compound & symmetry & case & measured & functional & result \\
\hline
Lu$_{2}$CrN$_{2}$O$_{2}$ & P-6m2, #187 & at 3 GPa & - & PBEsol & unit-cell parameter a 3.202 angstrom; lattice parameter c 9.281 angstrom; mass per unit volume 9.309 g/cm^3; mean nearest-neighbor separation 2.059 angstrom; mean bond length between the Lu site and its 6 nearest neighbours 2.280 angstrom \\
CdZn2Te3 & P3m1 & - & - & PBEsol & unit-cell parameter a 4.383 angstrom; lattice parameter c 10.81 angstrom; mass per unit volume 5.778 g/cm^3; mean nearest-neighbor separation 2.657 angstrom \\
ordered Mg$_{0.375}$Cd$_{0.25}$Zn$_{0.375}$O & P3m1, #156 & +1.5% uniaxial strain along [1-100] & - & PBE & unit-cell parameter a 3.389 angstrom; lattice parameter c 21.77 angstrom; mass per unit volume 4.821 g/cm^3; mean nearest-neighbor separation 2.014 angstrom; shortest O–neighbor distance in the first coordination shell 1.982 angstrom; largest O–ligand distance in the first coordination shell 2.239 angstrom \\
Hf3S4Se2 & P-3m1 & - & - & PBE+D3(BJ) & unit-cell parameter a 3.637 angstrom; lattice parameter c 17.60 angstrom; mass per unit volume 6.768 g/cm^3; mean nearest-neighbor separation 2.579 angstrom; shortest Se–neighbor distance in the first coordination shell 2.650 angstrom; largest Se–ligand distance in the first coordination shell 2.650 angstrom \\
K2NiAs2 & Cmcm & +2.4% biaxial strain in the (100) plane & K2NiAs2 (Cmcm): a = 6.606, b = 13.867, c = 5.745 Å (diffraction, on the paper's own axes) & LDA & unit-cell parameter a 6.317 angstrom; b-axis lattice constant 13.85 angstrom; lattice parameter c 5.749 angstrom; mass per unit volume 3.786 g/cm^3; mean nearest-neighbor separation 2.685 angstrom; shortest K–neighbor distance in the first coordination shell 3.186 angstrom \\
TaMo$_{2}$N$_{3}$ & P-3m1, #164 & at 9 GPa & - & r2SCAN & unit-cell parameter a 3.097 angstrom; lattice parameter c 7.306 angstrom; mass per unit volume 11.35 g/cm^3; mean nearest-neighbor separation 2.153 angstrom; shortest N–neighbor distance in the first coordination shell 2.136 angstrom; largest N–ligand distance in the first coordination shell 2.199 angstrom \\
ordered PbS$_{0.5}$Se$_{0.25}$Te$_{0.25}$ & C2/m, #12 & - & - & r2SCAN & unit-cell parameter a 14.45 angstrom; b-axis lattice constant 4.359 angstrom; lattice parameter c 7.540 angstrom; mass per unit volume 7.803 g/cm^3; mean nearest-neighbor separation 3.042 angstrom; angle between the a and c axes of the conventional cell 99.92 ° \\
Mn$_{2}$NCl & P-4m2, #115 & - & - & PBEsol & unit-cell parameter a 3.165 angstrom; lattice parameter c 5.670 angstrom; mass per unit volume 4.657 g/cm^3; mean nearest-neighbor separation 1.985 angstrom \\
antiferrodistortive SrTiO$_{3}$ & - & - & a = 5.51, c = 7.798 Å (tetragonal, below 105 K); SrTiO3 (perovskite, Pm-3m): density 5.12 g/cm³ (from unit-cell volume) & PBEsol & unit-cell parameter a 5.496 angstrom; lattice parameter c 7.816 angstrom; mass per unit volume 5.162 g/cm^3; mean nearest-neighbor separation 2.088 angstrom; shortest Sr–neighbor distance in the first coordination shell 2.632 angstrom; largest Sr–ligand distance in the first coordination shell 2.885 angstrom \\
Cu2CoSnS4 & Fmm2 & - & Cu2CoSnS4 (tetragonal, I-42m): density 4.577 g/cm³ (calculated from lattice parameters, X-ray) & PBEsol & unit-cell parameter a 7.535 angstrom; b-axis lattice constant 7.567 angstrom; lattice parameter c 10.49 angstrom; mass per unit volume 4.807 g/cm^3; mean nearest-neighbor separation 2.254 angstrom \\
Ag$_{2}$ThN$_{2}$ & P-3, #147 & at 6 GPa & - & r2SCAN & unit-cell parameter a 6.665 angstrom; lattice parameter c 5.905 angstrom; mass per unit volume 10.43 g/cm^3; mean nearest-neighbor separation 2.234 angstrom; mean bond length between the Ag site and its 2 nearest neighbours 2.345 angstrom \\
ordered W$_{0.75}$Mo$_{0.25}$Se$_{2}$ & P-6m2, #187 & - & - & rVV10 & unit-cell parameter a 3.353 angstrom; lattice parameter c 26.34 angstrom; mass per unit volume 8.286 g/cm^3; mean nearest-neighbor separation 2.572 angstrom \\
Ba2FeNbO6 & Pmm2 & - & - & PBE & unit-cell parameter a 4.035 angstrom; b-axis lattice constant 8.476 angstrom; lattice parameter c 4.053 angstrom; mass per unit volume 6.223 g/cm^3; mean nearest-neighbor separation 2.150 angstrom \\
SnCdSe$_{2}$ & - & isolated sheet, +1.5% uniaxial strain along a shortest lattice vector & - & r2SCAN & unit-cell parameter a 4.087 angstrom; b-axis lattice constant 11.18 angstrom; mean nearest-neighbor separation 2.633 angstrom; z$_{max}$ − z$_{min}$ of the atomic positions 3.347 angstrom; shortest Se–neighbor distance in the first coordination shell 2.604 angstrom; largest Se–ligand distance in the first coordination shell 2.822 angstrom \\
ordered Mg$_{0.2}$Zn$_{0.8}$O & Cm, #8 & +1% biaxial strain in the (100) plane & - & PBE & unit-cell parameter a 10.84 angstrom; b-axis lattice constant 3.309 angstrom; lattice parameter c 8.080 angstrom; mass per unit volume 4.875 g/cm^3; mean nearest-neighbor separation 2.001 angstrom; shortest O–neighbor distance in the first coordination shell 1.989 angstrom \\
beta-Zn$_{2}$V$_{2}$O$_{7}$ & C2/m, #12 & at 1.5 GPa & - & PBE & unit-cell parameter a 6.743 angstrom; b-axis lattice constant 8.499 angstrom; lattice parameter c 5.031 angstrom; mass per unit volume 4.139 g/cm^3; mean nearest-neighbor separation 1.773 angstrom; shortest V–neighbor distance in the first coordination shell 1.703 angstrom \\
Zn$_{2}$HfSnN$_{4}$ & Pc, #7 & at 8 GPa & - & PBE & unit-cell parameter a 5.390 angstrom; b-axis lattice constant 6.668 angstrom; lattice parameter c 5.843 angstrom; mass per unit volume 7.653 g/cm^3; mean nearest-neighbor separation 2.031 angstrom; shortest Sn–neighbor distance in the first coordination shell 2.053 angstrom \\
LaRu$_{2}$P$_{2}$ & I4/mmm, #139 & -2.4% biaxial strain in the (110) plane & unstrained LaRu2P2 (ThCr2Si2-type tetragonal, I4/mmm): a = 4.025, c = 10.662 Å (powder X-ray diffraction) & r2SCAN & unit-cell parameter a 4.000 angstrom; lattice parameter c 10.69 angstrom; mass per unit volume 7.832 g/cm^3; mean nearest-neighbor separation 2.480 angstrom; shortest Ru–neighbor distance in the first coordination shell 2.308 angstrom; largest Ru–ligand distance in the first coordination shell 2.308 angstrom \\
ordered Hf$_{0.5}$Ti$_{0.5}$O$_{2}$ & P-42$_{1}$m, #113 & - & Hf0.5Ti0.5O2 (Pbcn): density 7.21 g/cm³ & PBEsol & unit-cell parameter a 4.711 angstrom; lattice parameter c 6.158 angstrom; mass per unit volume 7.056 g/cm^3; mean nearest-neighbor separation 1.968 angstrom; shortest O–neighbor distance in the first coordination shell 1.937 angstrom; largest O–ligand distance in the first coordination shell 2.081 angstrom \\
Tb$_{2}$MnGe$_{2}$ & C2/m, #12 & - & - & PBE & unit-cell parameter a 10.91 angstrom; b-axis lattice constant 4.262 angstrom; lattice parameter c 10.23 angstrom; angle between the a and c axes of the conventional cell 118.0 ° \\
YCrGe$_{2}$ & Cmcm, #63 & - & - & PBEsol & unit-cell parameter a 4.183 angstrom; b-axis lattice constant 16.17 angstrom; lattice parameter c 4.536 angstrom; mass per unit volume 6.194 g/cm^3; mean nearest-neighbor separation 2.545 angstrom \\
TaMo2ReS8 & P2/m, No. 10 & - & - & r²SCAN+D3(BJ) & unit-cell parameter a 5.596 angstrom; b-axis lattice constant 3.235 angstrom; lattice parameter c 12.13 angstrom; mass per unit volume 6.237 g/cm^3; mean nearest-neighbor separation 2.417 angstrom; angle between the a and c axes of the conventional cell 98.68 ° \\
ordered Sn$_{0.5}$Ge$_{0.25}$Si$_{0.25}$ & P-4m2, #115 & - & - & PBEsol & unit-cell parameter a 4.283 angstrom; lattice parameter c 6.039 angstrom; mass per unit volume 5.070 g/cm^3; mean nearest-neighbor separation 2.613 angstrom; shortest Sn–neighbor distance in the first coordination shell 2.605 angstrom; largest Sn–ligand distance in the first coordination shell 2.635 angstrom \\
Nb5Si3 & P63/mcm & -3% biaxial strain in the (11-20) plane & unstrained Nb5Si3 (Mn5Si3 type, P63/mcm): a = 7.53 Å (carbon-stabilised); unstrained Nb5Si3 (hexagonal, P63/mcm): density 7.05 g/cm³ (stabilized by carbon, nitrogen and boron) & PBEsol & unit-cell parameter a 7.385 angstrom; lattice parameter c 5.064 angstrom; mass per unit volume 7.422 g/cm^3; mean nearest-neighbor separation 2.556 angstrom; shortest Nb–neighbor distance in the first coordination shell 2.532 angstrom; largest Nb–ligand distance in the first coordination shell 3.272 angstrom \\